Calculated properties

In2Al3GaAs4P2 (Cm), at 3 GPa by PET-OMat-S+D3(BJ) (machine-learned potential) → volume 22.7 Å^3/atom
NbBi<sub>2</sub>KO<sub>6</sub> (C2/m) by MACE-MPA-0 (machine-learned potential) → volume 16.6 Å^3/atom
Nb2BSb (P63/mmc) by PBEsol → volume 16.1 Å^3/atom
Zn<sub>4</sub>HgSe<sub>2</sub>Te<sub>3</sub> (R3m) by Stillinger-Weber (force field) → volume 27.1 Å^3/atom
CuPtLa<sub>2</sub>N (P4/mmm) by r2SCAN → volume 20.1 Å^3/atom
NbTl<sub>2</sub>FrSe<sub>2</sub>S<sub>2</sub> (Fmm2) by mBEEF → volume 35.3 Å^3/atom
GaIn<sub>2</sub>Ni<sub>3</sub>Co<sub>3</sub>Hf<sub>3</sub> (Imm2) by PET-OMat-S (machine-learned potential) → volume 14.9 Å^3/atom
BAl3N2As2 (P3m1) by HSE06 → volume 14.6 Å^3/atom
BeZnSi2Sb3P (P1) by PET-OMat-S (machine-learned potential) → volume 24.2 Å^3/atom
PtS (P42/m) by GFN1-xTB (tight binding) → volume 17.8 Å^3/atom [experiment: PtS (P42/mmc): volume = 18.36 Å³/atom (diffraction)]
AsSeCl (P3m1), at 3 GPa by PET-MAD-S 1.6+D3(BJ) (machine-learned potential) → volume 21.9 Å^3/atom
RuNb<sub>3</sub> (Pm-3n) by SCAN+rVV10 → volume 16.8 Å^3/atom
Au5GeSb (P4/mmm) by r2SCAN → volume 19.5 Å^3/atom
SnHf<sub>2</sub>S<sub>4</sub>TeSe (Cm) by r²SCAN+D3(BJ) → volume 25.5 Å^3/atom
linzhiite (FeSi<sub>2</sub>), (001) biaxial strain, ε = -2.4% by HSE06 → volume 11.5 Å^3/atom [experiment: unstrained FeSi2 (P4/mmm): volume = 12.88 Å³/atom (diffraction)]
ordered Ge<sub>0.5</sub>Si<sub>2.5</sub>C (Amm2), at 4.5 GPa by PBEsol → volume 14.5 Å^3/atom